First-principles data

When Pb2 Se2 Te1 Zn1 (Immm, no. 71) is calculated with PET-OMat-S (machine-learned potential) (remark: without LO-TO splitting), the ω_max(Γ) is 118 cm^-1.

We ran PET-MAD-S 1.6 (machine-learned potential) on TaSi4C5 (Imm2) (remark: without LO-TO splitting) and found that its ω_max(Γ) is 862 cm^-1.

We ran PET-MAD-S 1.6+D3(BJ) (machine-learned potential) on HfPtS4 (P2/m) (remark: without LO-TO splitting) and found that its ω_max(Γ) is 339 cm^-1.

When In1 N2 Sc1 (P3m1, no. 156) (+1.5% biaxial strain in (0001), no Poisson relaxation) is calculated with PBEsol (remark: without LO-TO splitting), the ω_max(Γ) is 540 cm^-1.

We ran r²SCAN on MgS (F-43m) (remark: without LO-TO splitting) and found that its ω_max(Γ) is 337 cm^-1. In experiments on MgS (Fm-3m), the highest zone-centre phonon is 240 cm⁻¹ (infrared spectroscopy).

When As2 Mg3 O2 Sn2 (I4/mmm, no. 139) is calculated with PBEsol (remark: without LO-TO splitting), the ω_max(Γ) is 469 cm^-1.

When Cu1 Pb3 Zr5 (P6_3/mcm, no. 193) (under an applied pressure of 0.5 GPa) is calculated with PBE (remark: without LO-TO splitting), the ω_max(Γ) is 225 cm^-1.

When Cl2 Li1 Na1 (P4/mmm, no. 123) is calculated with TPSS (remark: doubtful; without LO-TO splitting), the ω_max(Γ) is 277 cm^-1.

When Hf1 O8 Zr3 (P-4m2, no. 115) ((001)-plane biaxial strain: +0.75%) is calculated with PBEsol (remark: without LO-TO splitting), the ω_max(Γ) is 645 cm^-1.

When Mo2 Nb1 (P-3m1, no. 164) is calculated with PET-OMat-S (machine-learned potential) (remark: without LO-TO splitting), the ω_max(Γ) is 230 cm^-1.

When a sheet of Bi2Te3 (+0.75% biaxial strain in its plane) is calculated with r²SCAN (remark: without LO-TO splitting), the ω_max(Γ) is 144 cm^-1.

We ran PBEsol on Hg1 S1 Se1 Zn1 (P3m1, no. 156) (remark: without LO-TO splitting) and found that its ω_max(Γ) is 273 cm^-1.

When cubic perovskite LiSrH3 is calculated with PET-OMat-S (machine-learned potential) (remark: without LO-TO splitting), the ω_max(Γ) is 1074 cm^-1.

We ran GFN1-xTB (tight binding) on Al1 As2 Ga4 P3 (Cm, no. 8) (remark: without LO-TO splitting) and found that its ω_max(Γ) is 384 cm^-1.

When zinc-blende CuCl (F-43m) is calculated with PBE (remark: without LO-TO splitting), the ω_max(Γ) is 133 cm^-1. Experiment gives it a highest zone-centre phonon of 173 cm⁻¹ (single crystal, 80 K, Raman).

We ran SevenNet-l3i5 (machine-learned potential) on Zr6CAs5 (C2/m) (remark: without LO-TO splitting) and found that its ω_max(Γ) is 524 cm^-1.